{"compound": "Cr2HfZrN4", "space_group": "P2/m", "system": "on the lattice of Cr2HfTiN4", "method": "revPBE", "net moment [μB/atom]": 0.5}
{"compound": "Ge5Si9", "space_group": "R3m", "system": "-0.5% biaxial strain in the (10-10) plane", "method": "GFN1-xTB (tight binding)", "remark": "doubtful: the gap is so narrow that the bands may be inverted", "mean electron mass [m_e]": 0.33}
{"compound": "tetragonal WSi2", "method": "DFT (LDA)", "volume [Å³/atom]": 13, "measured": "volume 13.48 Å³/atom (diffraction)"}
{"compound": "Ti4TaW3C4", "space_group": "Cm", "system": "biaxially strained by +3% in the (001) plane", "method": "DFT-r2SCAN", "calculated band gap [eV]": 0.0}
{"compound": "CaZn3O4", "space_group": "Cm", "method": "DFT-PBEsol", "energy of formation [eV/atom]": -1.8}
{"compound": "covellite CuS", "system": "+3.6% [0001] uniaxial strain, lateral dimensions fixed", "method": "revPBE", "density of states within about 0.4 eV of the Fermi level [states/eV per atom]": 0.350, "energy relative to the unstrained cell [meV/atom]": 9.587, "uniaxial stress, positive in tension [GPa]": 4.430}
{"compound": "Mg3Hf3Tl2", "space_group": "Amm2", "method": "DFT (LDA)", "volume [Å³/atom]": 21}
{"compound": "ordered ZnS0.8Se0.2", "space_group": "Imm2", "method": "SevenNet-0+D3(BJ) (machine-learned potential)", "lowest optical phonon at the zone centre (negative if imaginary) [cm⁻¹]": 60.79}
{"compound": "alpha-GeTe", "space_group": "R3m", "system": "4.5 GPa", "method": "DFT-PBEsol", "lowest optical phonon at the zone centre (negative if imaginary) [cm⁻¹]": 66.45}
{"compound": "perovskite KCoF3", "space_group": "Pm-3m", "method": "PW91", "remark": "not the ground state; doubtful", "density of states within about 0.4 eV of the Fermi level [states/eV per atom]": 0.770}
{"compound": "Lu3NiGa5", "space_group": "P-62m", "system": "uniaxial strain ε = -0.5% along [0001]", "method": "DFT-PBEsol", "density of states within about 0.2 eV of the Fermi level [states/eV per atom]": 0.272}
{"compound": "ZnO", "space_group": "P42/mnm", "method": "DFT (LDA)", "bulk modulus [GPa]": 149, "measured": "ZnO (wurtzite, P63mc): bulk modulus 142.56 GPa (single crystal, 298 K, adiabatic, Hill average, ultrasonic pulse)"}
{"compound": "KRbInAgCl6", "space_group": "F-43m", "method": "PBEsol+D3", "mean electron mass [m_e]": 0.26}
{"compound": "AuPdZn2", "space_group": "Fm-3m", "method": "DFT-PBEsol", "density of states within about 0.2 eV of the Fermi level [states/eV per atom]": 0.324, "mean Fermi velocity [10⁵ m/s]": 11.05}
{"compound": "LiBiZr2O6", "space_group": "P4/mmm", "method": "SevenNet-l3i5 (machine-learned potential)", "volume [Å³/atom]": 14}
{"compound": "CuInS2", "space_group": "P3m1", "method": "PET-MAD-S 1.6 (machine-learned potential)", "remark": "without LO-TO splitting", "top optical phonon [cm-1]": 345, "measured": "CuInS2 (I-42d): highest zone-centre phonon 328 cm⁻¹ (infrared spectroscopy)"}
{"compound": "CoCO3", "space_group": "R-3c", "system": "uniaxial strain ε = +3% along [0001]", "method": "DFT-PBE", "net moment [μB/atom]": 0.0}
{"compound": "ordered K0.5Rb1.5NiO2", "space_group": "Amm2", "system": "biaxially strained by +1.2% in the (001) plane", "method": "DFT-r2SCAN", "net moment [μB/atom]": 0.4}
{"compound": "corundum-type In2O3", "space_group": "R-3c", "method": "DFT-PBE", "remark": "doubtful", "mean electronic relative permittivity": 5.255, "long-wavelength refractive index (mean over directions)": 2.292, "measured": "In2O3 (Ia-3): electronic permittivity 4.5; In2O3 (cubic, Tl2O3 type, Ia-3): refractive index 2.08 (at 589.3 nm)"}
{"compound": "Co3BN3", "space_group": "P4/mmm", "method": "rVV10", "remark": "not the ground state", "net moment [μB/atom]": 0.4}
{"compound": "ordered AlP0.25As0.5Sb0.25", "space_group": "Pmm2", "system": "uniaxial strain ε = -0.5% along [001]", "method": "GFN1-xTB (tight binding)", "energy relative to the unstrained cell [meV/atom]": 0.085, "uniaxial stress, positive in tension [GPa]": -0.248}
{"compound": "ZrTiTa2Si2", "space_group": "Amm2", "system": "at 9 GPa", "method": "DFT-r2SCAN", "volume [Å³/atom]": 16}
{"compound": "Zr6TiGeO16", "space_group": "C2", "method": "SevenNet-l3i5+D3(BJ) (machine-learned potential)", "lowest optical phonon at the zone centre (negative if imaginary) [cm⁻¹]": 47.94}
{"compound": "Ti2SnO6", "space_group": "C2", "system": "biaxially strained by +2% in the (001) plane", "method": "DFT-r2SCAN", "longest distance from O to its first shell of neighbours [Å]": 1.943, "strain normal to the (001) plane [%]": -0.084}
{"compound": "MoRe", "space_group": "P3m1", "system": "16 GPa", "method": "PET-OMAD-S (machine-learned potential)", "volume [Å³/atom]": 14}
{"compound": "TiSiO4", "space_group": "P2", "method": "rigid-ion Morse (force field)", "volume [Å³/atom]": 16}
{"compound": "ilmenite-type MnNiO3", "space_group": "R-3", "system": "uniaxial strain ε = +4.5% along [1-100]", "method": "PET-OMat-S (machine-learned potential)", "remark": "not the ground state", "volume [Å³/atom]": 10}
{"compound": "ErNbO4", "space_group": "I-4m2", "system": "biaxially strained by +1% in the (001) plane", "method": "DFT-PBEsol", "volume [Å³/atom]": 14}
{"compound": "BaCaGe2O6", "space_group": "P4/mmm", "system": "on the lattice of BaCaSn2O6", "method": "DFT-PBEsol", "mean distance to the nearest neighbour [Å]": 2.174, "mean distance from the Ge site to its 6 nearest neighbours [Å]": 2.040}
{"compound": "Ru4CuAl5", "space_group": "P-6m2", "system": "at the lattice parameters of Ag4CuAl5", "method": "DFT-PBEsol", "density of states within about 0.2 eV of the Fermi level [states/eV per atom]": 0.686}
{"compound": "ordered In0.5Ga1.5O3", "space_group": "Cm", "method": "DFT-PBE", "mean electron mass [m_e]": 0.18}
{"compound": "Y2PdInPb4", "space_group": "P4/mmm", "method": "DFT-PBE", "calculated band gap [eV]": 0.0}